{"compound": "hcp Au", "system": "uniaxial [11-20] strain of +1%, laterally clamped", "method": "DFT-r2SCAN", "mean NN distance [Å]": 2.893, "shortest Au–neighbor distance in the first coordination shell [Å]": 2.893, "maximum first-shell Au–neighbour separation r_max [Å]": 2.958}
{"compound": "SnZn2SiAs4", "space_group": "I-4", "method": "PET-MAD-S 1.6+D3(BJ) (machine-learned potential)", "largest normal-mode wavenumber at the simulation cell's Brillouin-zone center [cm⁻¹]": 365.2}
{"compound": "TaRbF6", "space_group": "Fm-3m", "system": "uniaxial [111] strain of +3%, laterally clamped", "method": "DFT-PBEsol", "E_strain [meV per atom]": 1.036, "uniaxial stress σ (positive in tension) [GPa]": 0.416}
{"compound": "Au3FrS2", "space_group": "P-3m1", "method": "SCAN+rVV10", "orientationally averaged effective hole mass (harmonic average) [m0]": 0.565}
{"compound": "Zn3MgSe3Te", "space_group": "Pmm2", "method": "PET-OMAD-S (machine-learned potential)", "V/N [A^3/atom]": 25}
{"compound": "Zr3S2Se3Te", "space_group": "P3m1", "method": "r²SCAN+rVV10", "lowest optical-branch frequency at the BZ center (negative for an imaginary mode) [cm⁻¹]": 20.84}
{"compound": "ScNiC2", "space_group": "Amm2", "method": "DFT (LDA)", "polycrystalline transverse sound velocity [km s⁻¹]": 4.628, "Debye temperature from elastic wave velocities [K]": 710.2}
{"compound": "CdBa2TeO6", "space_group": "R-3", "system": "biaxially strained by +1.2% in the (0001) plane", "measured": "unstrained CdBa2TeO6 (I4/m): band gap 3.3 eV (powder, diffuse reflectance)", "method": "DD-RSH-CAM", "theoretical E_gap [eV]": 4.2}
{"compound": "ZrMg3", "space_group": "P4/mmm", "method": "SCAN+rVV10", "V/N [A^3/atom]": 22}
{"compound": "CrTiZr2Hf4N4", "space_group": "Imm2", "method": "DFT-PBEsol", "E_form [eV per atom]": -1.2}
{"compound": "Cd4SeSPo2", "space_group": "I-4", "method": "DFT-PBEsol", "lowest optical-branch frequency at the BZ center (negative for an imaginary mode) [cm⁻¹]": 29.25}
{"compound": "Mg2Cd2STe3", "space_group": "P3m1", "method": "r²SCAN+SOC", "V/N [A^3/atom]": 32}
{"compound": "Sn4V4ZrHf3", "space_group": "Amm2", "method": "SevenNet-0 (machine-learned potential)", "remark": "doubtful: it relaxed to a cell whose proportions differ from the given one's by over 8%", "E_form [eV per atom]": -0.3}
{"compound": "SrPdO3", "space_group": "P6322", "method": "DFT-r2SCAN", "orientationally averaged effective hole mass (harmonic average) [m0]": 2.646}
{"compound": "CdZnMg2S4", "space_group": "I-4", "method": "DFT-r2SCAN", "one-third of the trace of the high-frequency dielectric tensor": 4.515, "orientationally averaged refractive index in the long-wavelength limit": 2.125, "optical birefringence (extraordinary minus ordinary)": 0.010}
{"compound": "AuAlS2", "space_group": "P2/c", "method": "N12", "polycrystalline transverse sound velocity [km s⁻¹]": 2.400, "Debye temperature from elastic wave velocities [K]": 304.2}
{"compound": "TiMoZr2Si4", "space_group": "Pm", "method": "MACE-MPA-0 (machine-learned potential)", "E_form [eV per atom]": -0.7}
{"compound": "PtRu3La2", "space_group": "R-3m", "method": "vdW-DF", "DOS within ~0.2 eV of EF [states/eV per atom]": 0.708}
{"compound": "Al2Mo3W3", "space_group": "Pmm2", "method": "MACE-MPA-0 (machine-learned potential)", "G_Hill [GPa]": 122.2, "VRH-averaged elastic modulus E [GPa]": 320.9, "ν_VRH": 0.314, "polycrystalline longitudinal elastic wave velocity vl [km s⁻¹]": 6.108, "polycrystalline transverse sound velocity [km s⁻¹]": 3.184, "Debye temperature from elastic wave velocities [K]": 426.4}
{"compound": "RuTi2Si2", "space_group": "Immm", "system": "biaxially strained by +1.6% in the (001) plane", "method": "DFT-HSE06", "remark": "without LO-TO splitting", "top zone-centre optical mode [cm⁻¹]": 473}
{"compound": "PdCaBaO4", "space_group": "P2/m", "method": "DFT-PBEsol", "remark": "doubtful", "orientationally averaged effective hole mass (harmonic average) [m0]": 1.501}
{"compound": "ZrWS2Te2", "space_group": "P3m1", "method": "rVV10", "V/N [A^3/atom]": 25}
{"compound": "In4NSb3", "space_group": "Pmm2", "method": "r²SCAN+D3(BJ)-ATM", "E_form [eV per atom]": 0.0}
{"compound": "MgZnO2", "space_group": "Pmn21", "system": "+1.6% biaxial strain in the (001) plane", "measured": "MgZnO2 (alloy, P63mc): band gap 4.5 eV (film)", "method": "DFT-HSE06", "theoretical E_gap [eV]": 3.5}
{"compound": "NaBO2", "space_group": "I-42d", "system": "at the lattice parameters of AgBO2", "method": "DFT-r2SCAN", "mean NN distance [Å]": 1.727, "average of the 4 shortest interatomic distances from the Na site [Å]": 2.352}
{"compound": "V2Ir3Mg", "space_group": "P4/mmm", "system": "on the lattice of V2Ir3Al", "method": "LAK", "DOS within ~0.2 eV of EF [states/eV per atom]": 0.826}
{"compound": "TaZn4PN6", "space_group": "Cm", "system": "at the lattice parameters of Zn4AsPN6", "method": "DFT-HSE06", "mean NN distance [Å]": 1.807, "average of the 4 shortest interatomic distances from the Ta site [Å]": 1.922}
{"compound": "WC-type TaC", "space_group": "P-6m2", "system": "applied [11-20]–[1-100] shear of +2.25%", "method": "DFT-HSE06", "remark": "without LO-TO splitting", "top zone-centre optical mode [cm⁻¹]": 516}
{"compound": "In3AlP3Sb", "space_group": "Pm", "system": "ε_[100] = +2.4%, uniaxial", "method": "r²SCAN+SOC", "E_strain [meV per atom]": 2.923, "uniaxial stress σ (positive in tension) [GPa]": 1.520}
{"compound": "PtNb2Zr", "space_group": "P42/mmc", "method": "PET-OMat-S (machine-learned potential)", "bulk elastic modulus [GPa]": 169}
{"compound": "Ti3Mo2Rh", "space_group": "P4/mmm", "method": "DFT-PBEsol", "bulk resistivity at room temperature [uOhm cm]": 21}
{"compound": "ZrHfS4", "space_group": "P-3m1", "system": "biaxially strained by +1.5% in the (0001) plane", "method": "TASK", "theoretical Eg (direct) [eV]": 2.128}